Ti3GeO [Pm-3m, #221] was studied in HSE06 hybrid DFT (remark: doubtful), where its shear modulus (Hill average) equals 97.70 GPa, its Young's modulus (Hill average) equals 237.6 GPa, its elastic constant C11 equals 300.2 GPa, its elastic constant C12 equals 59.17 GPa, its elastic constant C44 equals 84.89 GPa and its Poisson's ratio (Hill average) equals 0.216. InAlO3 [R3c, #161] (-1.5% (0001) biaxial strain, out-of-plane dimension fixed) was studied in evGW@r2SCAN, where its calculated smallest direct gap equals 5.154 eV. FeCo8 [I4/mmm, #139] (+2% [110] uniaxial strain) was studied in DFT (PBEsol), where its density of states within about 0.2 eV of the Fermi level equals 1.056 states/eV per atom, its spin polarisation near the Fermi level equals -69.18 %, its largest spin moment on one atom equals 2.587 μB, its energy relative to the unstrained cell equals 2.607 meV/atom and its uniaxial stress, positive in tension equals 3.823 GPa. Within HSE06 hybrid DFT, Ag2FeSiS4 [Pc, #7] (FM configuration) is found to have a magnetic moment of 0.50 μB/atom. Within DFT-LDA, GeNS3 [R-3] (remark: doubtful) is found to have a density of states within about 0.2 eV of the Fermi level of 0.224 states/eV per atom. Within DFT-LDA, Cd2HgS2Te [Cm] (at 1 GPa) is found to have a volume of 26.1 Å³/atom. Within MS1, Cr3Zn3O8 [R-3m, #166] (FM configuration) is found to have a largest spin moment on one atom of 2.634 μB. Within PET-MAD-S 1.6 (machine-learned potential), TiRh2Al5 [Cm, #8] (+1.6% [001] uniaxial strain) is found to have a volume of 15.0 Å³/atom. Ba2HFBr2 [P-4m2, #115] was studied in HSE06 hybrid DFT, where its calculated smallest direct gap equals 4.900 eV and its hole mass (harmonic mean over directions) equals 1.628 m_e. Within r2SCAN meta-GGA, Cu3IrZn8 [Pm-3m, #221] is found to have a density of 7.957 g/cm³, a mean distance to the nearest neighbour of 2.480 Å, a lattice constant a of 5.739 Å and a mean distance from the Zn site to its 4 nearest neighbours of 2.485 Å. Within r2SCAN meta-GGA, Ba2RuFeO6 [Fm-3m, #225] (+0.75% [111] uniaxial strain) is found to have a volume of 13.0 Å³/atom. Within DFT (PBEsol), SrNb2O6 [Pbcn, #60] is found to have a volume of 13.3 Å³/atom. Measurements on SrNb2O6 (P21/c) find a volume of 13.18 Å³/atom (diffraction). Within HSE06 hybrid DFT, LaYCu2O4 [P-3m1] is found to have a calculated smallest direct gap of 4.027 eV, a shear modulus (Hill average) of 32.00 GPa, a Young's modulus (Hill average) of 87.93 GPa, an elastic constant C11 of 173.7 GPa, an elastic constant C12 of 70.47 GPa and an elastic constant C13 of 82.60 GPa. Within vdW-DF-cx, rhombohedral graphite (C) [R-3m] is found to have a volume of 8.5 Å³/atom. Experimentally, it has a volume of 8.74 Å³/atom (diffraction). Within DFT (PBEsol), Fe2Pd [P-3m1] is found to have a volume of 12.7 Å³/atom. CS2 [Cmce, #64] (under 2 GPa) was studied in r2SCAN+rVV10, where its calculated band gap equals 2.61 eV. Nb6ZnBi2 [P-62m, #189] was studied in PET-MAD-S 1.6 (machine-learned potential), where its volume equals 19.6 Å³/atom. tetragonal Mo2B [I4/mcm, #140] (+0.5% [001] uniaxial strain) was studied in DFT (PBEsol), where its density of states within about 0.2 eV of the Fermi level equals 0.686 states/eV per atom, its energy relative to the unstrained cell equals 0.327 meV/atom and its uniaxial stress, positive in tension equals 1.800 GPa. AgHg2InSe2S2 [Pc, #7] was studied in r2SCAN meta-GGA, where its formation energy equals -0.38 eV/atom. Within r2SCAN meta-GGA, Mg2SnO4 [C2/m, #12] (-0.75% [100] uniaxial strain) is found to have an electron effective mass of 0.32 m_e. Within r2SCAN+D3(BJ), Au3Ag4Cu2Sn3 [P3m1, #156] is found to have a formation energy of 0.15 eV/atom. Within DFT (PBEsol), InGeTe2 [Imma, #74] is found to have a density of states within about 0.4 eV of the Fermi level of 0.368 states/eV per atom and an energy relative to the R-3m order of 2.266 meV/atom. Within r2SCAN meta-GGA, MnPd11 [Immm] (-0.8% biaxial strain in the (001) plane) (remark: not the ground state) is found to have a density of states within about 0.4 eV of the Fermi level of 1.129 states/eV per atom, a spin polarisation near the Fermi level of -18.58 % and a largest spin moment on one atom of 4.207 μB. Within HSE06+D3(BJ), 4Hb-TaS2 ((0001)-plane biaxial strain: +1%) is found to have a density of states within about 0.4 eV of the Fermi level of 0.423 states/eV per atom. Hf2V2SSe7 [P3m1] was studied in rev-vdW-DF2 (remark: doubtful: the cell isn't fully relaxed), where its volume equals 22.0 Å³/atom. Mg2ZnGeO4 [C2/m, #12] was studied in HSE06+BSE, where its median energy of the optical transitions equals 6.928 eV. Cu2MgGeTe4 [I-4] was studied in MACE-MPA-0+D3(BJ) (machine-learned potential), where its volume equals 28.1 Å³/atom. LiBaCa3B3N6 [R-3m, #166] (with the lattice vectors of LiBaSr3B3N6) was studied in HSE06+BSE, where its binding energy of the lowest direct exciton equals 0.548 eV and its refractive index at 589 nm with excitons equals 2.155. ordered Sn0.125Ge0.125Si0.75 [I-4, #82] ((100)-plane biaxial strain: +2.4%) was studied in DFT (PBEsol) (remark: doubtful: the gap is so narrow that the bands may be crossed or inverted), where its calculated smallest direct gap equals 0.389 eV. ordered Mg0.5Cd0.5Y3In2 [P4/mmm, #123] was studied in MACE-MPA-0 (machine-learned potential), where its formation energy equals -0.43 eV/atom. Y3LuSc2O9 [P3m1] was studied in MACE-MPA-0 (machine-learned potential), where its formation energy equals -3.62 eV/atom. TiS3 [Cmcm] was studied in PBEsol+DMFT, where its largest lasting moment of a d shell in the paramagnet equals 0.000 μB and its largest instantaneous moment of a d shell equals 1.455 μB.